Calculated properties

With r²SCAN, we obtain for FeRe3 (P6_3/mmc) a volume of 14 Å³/atom. Calculations on BiZn2VO6 (P-1) with r²SCAN yield an electronic permittivity of 4.60, a lowest optical vibration at Γ of 65 cm⁻¹, a highest vibration at Γ, with the longitudinal shift of 916 cm⁻¹ and a mean frequency of the polar vibrations of 139 cm⁻¹. With r²SCAN, we obtain for InCo6Ti5 (Cmmm) a density of 7.21 g/cm³, an energy above competing phases of 3 meV/atom, a cohesive energy of 4.89 eV/atom and a states at Fermi level of 0.36 per eV per atom. Calculations on the (010) surface of Ba3ThS7 (Imm2) with r²SCAN+rVV10 yield a surface energy of 0.6 J/m2. Calculations on ordered Mg0.75Zn0.25Te (P-43m) with Boltzmann equation in r²SCAN yield a share of the lattice thermal conductivity that is tunnelling between modes at 300 K by the Boltzmann equation in r2SCAN of 0.98 %, a ratio of the best direction's lattice thermal conductivity to the worst's at 300 K by the Boltzmann equation in r2SCAN of 1.00, a lattice thermal conductivity in its worst direction at 300 K by the Boltzmann equation in r2SCAN of 11.65 W/(m K), a mean width of the phonons, as a share of their frequency, at 300 K by the Boltzmann equation in r2SCAN of 0.92 % and a mean lattice thermal conductivity at 300 K by the Boltzmann equation in r2SCAN of 11.65 W/(m K). Calculations on AlB2 (P6/mmm) with r²SCAN yield a density of 3.19 g/cm³, an energy above competing phases of 18 meV/atom, a cohesive energy of 5.36 eV/atom and a states at Fermi level of 0.12 per eV per atom. When it is measured, the density is 3.2 g/cm³. With r²SCAN+rVV10, we obtain for roquesite (InCuS2) (temperature: 300) a lattice thermal conductivity in its best direction at 300 K by the Boltzmann equation in r2SCAN of 10.58 W/(m K), a mean lattice thermal conductivity with one isotope of each element at 300 K by the Boltzmann equation in r2SCAN of 9.96 W/(m K), a share of the heat-carrying phonons' scattering that is by four-phonon collisions at 300 K by the Boltzmann equation in r2SCAN of 22.1 %, a free path beyond which half of the heat is carried at 300 K by the Boltzmann equation in r2SCAN of 169.0 nm, a lattice thermal conductivity along a at 300 K by the Boltzmann equation in r2SCAN of 9.59 W/(m K) and a lattice thermal conductivity along b at 300 K by the Boltzmann equation in r2SCAN of 9.59 W/(m K). In the lab, it shows a thermal conductivity of 0.037 W/(cm K) (chalcopyrite). Calculations on GaInAg2Te4 (I-4) with HSE06 yield a computed least direct gap of 1.08 eV. In the lab, AgGa0.5In0.5Te2 (alloy, I-42d) shows a band gap of 1.12 eV (film, 295 K, optical absorption edge).